Simulation summary

Within r2SCAN, LaNiSi2 (space group Cmcm) is found to have a density of states within about 0.2 eV of the Fermi level of 0.408 states/eV per atom. Within PBE, La2MnN2Cl2 (space group I4/mmm) is found to have a density of states within about 0.2 eV of the Fermi level of 0.381 states/eV per atom, a spin polarisation near the Fermi level of -73.07 % and a largest spin moment on one atom of 3.269 μB. Within WC, TiWAl6 (space group P4/mmm) (under biaxial strain of -2.4% in the (001) plane, other dimensions fixed) is found to have a density of states within about 0.2 eV of the Fermi level of 0.305 states/eV per atom. Within r2SCAN, CsCl-type LuIr (under biaxial strain of +1% in the (001) plane) (remark: doubtful) is found to have a density of states within about 0.2 eV of the Fermi level of 0.231 states/eV per atom and a mean Fermi velocity of 2.573 10⁵ m/s. ScTiN2 (space group P4/mmm) was studied in r2SCAN, where its density of states within about 0.2 eV of the Fermi level equals 0.286 states/eV per atom and its mean Fermi velocity equals 6.579 10⁵ m/s. Within LDA, CaHfNP (space group R3m) is found to have a density of states within about 0.2 eV of the Fermi level of 0.165 states/eV per atom and a mean Fermi velocity of 5.669 10⁵ m/s. Au3In4Sn2 (space group P-3m1) (+1.5% uniaxial deformation along [0001]) was studied in PBEsol, where its density of states within about 0.2 eV of the Fermi level equals 0.360 states/eV per atom, its energy relative to the unstrained cell equals 1.008 meV/atom and its uniaxial stress, positive in tension equals 0.995 GPa. Within PBE, Pb2HfTaO6 (space group P4/mmm) (under biaxial strain of +0.5% in the (001) plane) is found to have a density of states within about 0.2 eV of the Fermi level of 0.328 states/eV per atom. BiBa2NbO6 (space group P4/mmm) was studied in WC, where its density of states within about 0.2 eV of the Fermi level equals 0.120 states/eV per atom. HfGe (space group Fm-3m) was studied in PBEsol, where its density of states within about 0.2 eV of the Fermi level equals 0.271 states/eV per atom, its mean Fermi velocity equals 4.694 10⁵ m/s, its shear modulus (Hill average) equals 50.82 GPa, its Young's modulus (Hill average) equals 134.4 GPa, its elastic constant C11 equals 301.9 GPa and its elastic constant C12 equals 37.75 GPa. Within r2SCAN+rVV10, La2Co3 (space group Cmce) is found to have a density of states within about 0.2 eV of the Fermi level of 0.880 states/eV per atom, a spin polarisation near the Fermi level of -27.97 % and a largest spin moment on one atom of 1.261 μB. When it is measured, the ordered moment is 0.35 μB (powder, for Co, neutron diffraction). NiPdGe2 (space group P2_1/m) was studied in PBEsol, where its density of states within about 0.2 eV of the Fermi level equals 0.338 states/eV per atom. Within PBE, RhAl (space group R-3m) (lattice parameters set to CoAl values) is found to have a density of states within about 0.2 eV of the Fermi level of 0.543 states/eV per atom and a mean Fermi velocity of 6.540 10⁵ m/s. NiAs-type IrSn was studied in RPBE, where its density of states within about 0.2 eV of the Fermi level equals 0.421 states/eV per atom and its mean Fermi velocity equals 7.121 10⁵ m/s. moncheite (PtTe2) (under biaxial strain of -1.5% in the (10-10) plane) was studied in r2SCAN, where its density of states within about 0.2 eV of the Fermi level equals 0.367 states/eV per atom, its mean Fermi velocity equals 5.247 10⁵ m/s, its energy relative to the unstrained cell equals 3.237 meV/atom and its mean in-plane stress, positive in tension equals -1.348 GPa. La2AlAs3 (space group P-6m2) (lattice parameters set to Y2AlAs3 values) was studied in PBE, where its density of states within about 0.2 eV of the Fermi level equals 0.578 states/eV per atom. AuIn3 (space group I4/mmm) was studied in r2SCAN, where its density of states within about 0.2 eV of the Fermi level equals 0.440 states/eV per atom and its mean Fermi velocity equals 12.99 10⁵ m/s. PbHgS2 (space group Amm2) was studied in revPBE, where its density of states within about 0.2 eV of the Fermi level equals 0.317 states/eV per atom and its mean Fermi velocity equals 3.757 10⁵ m/s. Within TPSS, FePtB2 (space group Pmc2_1) (remark: doubtful: the average over energy may be far from the value at the Fermi level itself, and can even change the other way) is found to have a density of states within about 0.2 eV of the Fermi level of 0.395 states/eV per atom. Hf2Ta3C5 (space group R-3m) was studied in r2SCAN, where its density of states within about 0.2 eV of the Fermi level equals 0.247 states/eV per atom. KScNb2O6 (space group Amm2) was studied in r2SCAN, where its density of states within about 0.2 eV of the Fermi level equals 0.326 states/eV per atom. Within PBE, WVN2 (space group Pmma) is found to have a density of states within about 0.2 eV of the Fermi level of 0.502 states/eV per atom. Within r2SCAN, NaCl-type AlP is found to have a density of states within about 0.2 eV of the Fermi level of 0.280 states/eV per atom and a mean Fermi velocity of 6.436 10⁵ m/s. NaSr2OsS6 (space group Fm-3m) was studied in LDA, where its density of states within about 0.2 eV of the Fermi level equals 0.881 states/eV per atom.